Calculated properties

WVO$_{4}$ in Pmn2$_{1}$ was studied in DFT (PBEsol), where its DOS within ~0.4 eV of E$_{F}$ equals 0.455 states/eV per atom, its spin polarization near E$_{F}$ equals 32.36 % and its maximum local spin moment equals 1.344 μ_B. A neutral O vacancy (site 2 of 2) in HfZrSi2O8 in I-4m2 (36-atom cell, from the pure elements) was studied in rVV10 (remark: doubtful: it includes the strain energy of another functional's geometry), where its E$_{f}$ equals 5.66 eV. Neutral antisite titanium on the yttrium sublattice (Ti$_{\mathrm{Y}}$) (next to 1 Ge, 4 Si and 4 Ti) in Y$_{2}$Ti$_{2}$GeSi in P4mm (supercell size: 24 atoms) was studied in DFT (PBE), where its DOS within ~0.4 eV of E$_{F}$ equals 0.981 states/eV per atom. Within MACE-MPA-0 (machine-learned potential), a copper-for-palladium substitution (Cu$_{\mathrm{Pd}}$) in PdSe$_{2}$ in Pa$\bar{3}$ (on 1 of 8 sublattice sites) is found to have an energy of substitution of 0.47 eV. The (010) surface of ZrTiSi4 in Amm2 (5.4 Å film) was studied in DFT (PBE), where its vacuum work function equals 4.37 eV. Within DFT (PBE), a lead-for-arsenic substitution (Pb$_{\mathrm{As}}$) in Ba$_{3}$LaAs$_{2}$ in C2/m (on 1 of 10 sublattice sites) is found to have a DOS within ~0.4 eV of E$_{F}$ of 0.721 states/eV per atom. Within MACE-MPA-0+D3(BJ) (machine-learned potential), MgCd$_{4}$Se$_{3}$Te$_{2}$ in R3m is found to have a B$_{0}$ of 42 GPa. Within PET-MAD-S 1.6 (machine-learned potential), a (110)-oriented surface of Ta$_{4}$SeS in P4mm (7.1 Å thin film) is found to have a surface energy per unit area of 1.55 J/m2. A (010)-oriented surface of Cd$_{5}$SeTe$_{4}$ in R3m (9.1 Å thin film) was studied in r2SCAN meta-GGA (remark: doubtful: it includes the strain energy of another functional's geometry), where its surface energy per unit area equals 0.25 J/m2. A 2D form of WSSe in R3m (1 layer thick) was studied in r2SCAN meta-GGA (remark: doubtful), where its EA equals 4.04 eV. A neutral aluminum vacancy defect (Vac$_{\mathrm{Al}}$) (next to 4 As) in Al$_{2}$AsSb in P$\bar{4}$m2 (relative to the pure elements, supercell of 32 atoms) was studied in DFT (PBE), where its E$_{f}$ equals 3.37 eV. Within SevenNet-l3i5 (machine-learned potential), a neutral magnesium vacancy defect (Vac$_{\mathrm{Mg}}$) in Mg$_{2}$Mn$_{2}$N in P4/mmm (relative to the pure elements, supercell of 30 atoms) (remark: not the ground state) is found to have an E$_{f}$ of -0.98 eV. Within DFT (PBEsol), Sn$_{3}$SiS$_{4}$Se$_{4}$ in P1 is found to have a mean nearest-neighbour (NN) distance of tin for a coordination number of 4 of 2.496 Å. In the lab, LaMnSi (P4/nmm) shows an ordered moment of 3.27 μB (powder, for Mn, 1.4 K, neutron diffraction). LaMnSi in P4/nmm was studied in r2SCAN meta-GGA, where its DOS within ~0.4 eV of E$_{F}$ equals 0.657 states/eV per atom, its spin polarization near E$_{F}$ equals -54.44 % and its maximum local spin moment equals 2.125 μ_B. Within DFT (PBE), a (100)-oriented surface of TaAs in I4$_{1}$md (8.7 Å thin film) is found to have a vacuum work function of 4.76 eV. A (100)-oriented surface of CoZrP$_{2}$ in P4/nmm (3.6 Å thin film) was studied in PET-OMat-S (machine-learned potential), where its surface energy per unit area equals 1.47 J/m2. CoPdNi in P3m1 was studied in r2SCAN meta-GGA, where its magnetic moment per atom equals 1.00 μB per atom. Within DFT-LDA, Pt substituting for Ni (site 2 of 2) in CoNi3Si8 in C2/m (1 in 9) is found to have a DOS within ~0.4 eV of E$_{F}$ of 0.208 states/eV per atom. Within DFT (PBEsol), a (010)-oriented surface of TiNbGe$_{2}$ in Cmmm (4.7 Å thin film) is found to have a surface energy per unit area of 1.15 J/m2. Within DFT (PBEsol), a (10$\bar{1}$0)-oriented surface of hexagonal Ta$_{2}$N in P$\bar{3}$1m (18.2 Å thin film) is found to have a nearest-neighbor distance averaged over all atoms of 2.113 Å, a slab thickness between the outermost nuclei of 16.69 Å and a shortest interatomic contact of 1.997 Å. Within r²SCAN+D3(BJ), a 2D form of monoclinic As$_{2}$Se$_{3}$ in P2$_{1}$/c (thickness of 3 layers) is found to have a cleavage energy of 0.36 J/m2. Within DFT (PBE), a film with its surfaces parallel to the (110) planes of TaC (thickness ≈ 8 Å, Ti substituted for the outermost Ta) is found to have a theoretical energy gap of 0.00 eV. Measurements on SnS2 (P-3m1) find an ionisation energy of 6.54 eV. Within optB88-vdW, a 2D form of 1T-SnS$_{2}$ (thickness of 2 layers) is found to have a VBM depth below vacuum of 6.83 eV. Within PW91, the (10-10) surface of KAgBr2 in P-3m1 (3.7 Å film) is found to have a surface energy per unit area of 0.15 J/m2. The neutral In vacancy (next to 1 In, 1 S and 2 Te) in a sheet of In₄TeSeS₂ (32-atom host supercell) was studied in DFT (PBE) (remark: doubtful: the moment doesn't fit the electron count, so bands are partly filled on this k-mesh), where its total spin moment m$_{s}$ of the cell equals 0.500 μ_B and its maximum local spin moment equals 0.115 μ_B. Within PET-MAD-S 1.6 (machine-learned potential), Na$_{4}$MgTe$_{2}$BrCl in I4mm is found to have a G$_{Hill}$ of 15.52 GPa, a Young's modulus (Voigt–Reuss–Hill average) of 38.85 GPa and a highest Γ-point phonon frequency of the simulation cell of 291.7 cm^-1. Neutral antisite palladium on the aluminum sublattice (Pd$_{\mathrm{Al}}$) (site 3 of 3) in PdZnAl$_{6}$ in Pmmm (relative to the pure elements, supercell of 32 atoms) was studied in DFT (PBEsol), where its E$_{f}$ equals -1.17 eV. A (100)-oriented surface of WMoSi$_{4}$ in C2/m (15.6 Å thin film) was studied in DFT (PBE), where its vacuum work function equals 4.49 eV. A 2D form of CdBiO$_{2}$Cl in P2$_{1}$/m (thickness of 2 layers) was studied in PBE+D3(BJ), where its cleavage energy equals 0.84 J/m2. Within DFT (PBE), a neutral Ge-on-W antisite in NbWGeSi3 in Amm2 (36-atom cell, from the pure elements) (remark: doubtful: it includes the strain energy of another functional's geometry) is found to have an E$_{f}$ of 4.07 eV. A (010)-oriented surface of InGaAlAs$_{3}$ in Imm2 (6.2 Å thin film) was studied in DFT-LDA, where its VBM depth below vacuum equals 5.08 eV. A sheet of HfPtS4 in C2/m (2 layers) was studied in HSE06@PBE, where its theoretical energy gap equals 1.63 eV.